Calculated properties

| compound | symmetry | case | experiment | method | remark | result |
|---|---|---|---|---|---|---|
| Mg6ZnO7 | R-3m | -1.6% uniaxial strain along [0001] | - | GGA-PBE | - | mean transverse strain 0.288 % |
| rocksalt BrCu | - | - | BrCu (F-43m): volume 23.09 Å³/atom (diffraction) | r²SCAN | - | volume 19.2 Å³ per atom |
| Cd5Pb3Te8 | Cm, #8 | - | - | HSE03 | - | computed band gap 1.37 eV |
| C2PbSi | P3m1, #156 | (10-10) in-plane biaxial strain of -1.5% | - | GGA-PBE | - | lattice constant c 5.624 Å; density 7.679 g/cm³; mean distance to the nearest neighbour 1.970 Å; shortest distance from Pb to its first shell of neighbours 2.180 Å; longest distance from Pb to its first shell of neighbours 2.291 Å; strain normal to the (10-10) plane 0.706 % |
| C2In2Mn3Ru3 | P4mm, #99 | shear strain of +2.4% between the [001] and [110] directions | - | MACE-MPA-0 (machine-learned potential) | - | energy relative to the unstrained cell 1.775 meV/atom; shear stress 1.782 GPa |
| tetragonal O3PbTi | - | - | - | DFT-LDA | doubtful: it includes the strain energy of another functional's geometry | energy relative to the Pm-3m structure 5.63 meV/atom |
| Cr7CdO12 | Im-3 | - | - | PBE+U | - | largest spin moment on one atom 3.060 μB |
| Al2AsP | R3m, #160 | +3% strain applied along the [0001] axis | - | GGA-PBEsol | - | lowest optical phonon at the zone centre (negative if imaginary) 89.86 cm⁻¹; mean electronic relative permittivity 9.041 |
| Ba2H3NO6 | P-62m | -1% uniaxial strain along [0001] | - | PET-MAD-S 1.6 (machine-learned potential) | - | energy relative to the unstrained cell 0.338 meV/atom; uniaxial stress, positive in tension -0.821 GPa |
| SSeZr | P3m1, #156 | - | - | DFT-LDA | - | elastic constant C13 12.77 GPa; elastic constant C33 54.22 GPa; elastic constant C44 16.68 GPa; Poisson's ratio (Hill average) 0.215 |
| Ge6Pb2Si3Sn | P31m, #157 | (0001) in-plane biaxial strain of -0.8% | - | PET-OMat-S (machine-learned potential) | without LO-TO splitting | top optical phonon 336 cm⁻¹ |
| NiO | R-3m, #166 | (0001) in-plane biaxial strain of +1% | unstrained NiO (Fm-3m): volume 9.11 Å³/atom (diffraction) | rigid-ion Morse (force field) | - | volume 9.3 Å³ per atom |
| Hf2Se5TeZr | Cm, #8 | (100) in-plane biaxial strain of -3% | - | optB88-vdW | - | energy relative to the unstrained cell 11.23 meV/atom; mean in-plane stress, positive in tension -2.201 GPa |
| In2PBr | - | sheet | - | PBE+D3(BJ) | - | ionization potential 5.50 eV |
| AlV | P-6m2, #187 | - | - | GGA-PBE | - | density of states within about 0.2 eV of the Fermi level 0.690 states/eV per atom |
| Y3Pd4 | R-3 | - | - | PET-OMat-S (machine-learned potential) | - | volume 20.9 Å³ per atom |
| HLi2 | P-3m1, #164 | - | - | r²SCAN | - | volume 11.5 Å³ per atom |
| Al4PAs2Sb | Pmm2 | - | - | PBE+D4 | doubtful: it includes the strain energy of another functional's geometry | energy of formation -0.34 eV per atom |
| MnTiO3 | R3c | at 4 GPa | MnTiO3 (II, R3c) at ambient pressure: a = 5.205, c = 13.699 Å (298 K); MnTiO3 (LiNbO3 structure (MnTiO3-II), R3c) at ambient pressure: density 4.68 g/cm³ | r²SCAN | - | lattice constant a 5.147 Å; lattice constant c 13.67 Å; density 4.792 g/cm³; mean distance to the nearest neighbour 1.910 Å; shortest distance from Mn to its first shell of neighbours 2.075 Å; longest distance from Mn to its first shell of neighbours 2.235 Å |
| Li3La | P4/mmm | - | - | GGA-PBEsol | - | lowest optical phonon at the zone centre (negative if imaginary) -125.2 cm⁻¹ |
| MoS2 | - | sheet | - | revTPSS | - | electron affinity 4.17 eV |
| Ba2O6SnTi | P4/mmm, #123 | (001) in-plane biaxial strain of +1.2% | - | PET-MAD-S 1.6 (machine-learned potential) | - | volume 13.7 Å³ per atom |
| SSnTe | R3m, #160 | - | - | PBE+D3(BJ) | - | density of states within about 0.2 eV of the Fermi level 0.619 states/eV per atom; mean Fermi velocity 6.343 10⁵ m/s |
| In3Ga2N5 | C2/m | - | - | GGA-PBE | - | hole mass (harmonic mean over directions) 0.580 m_e |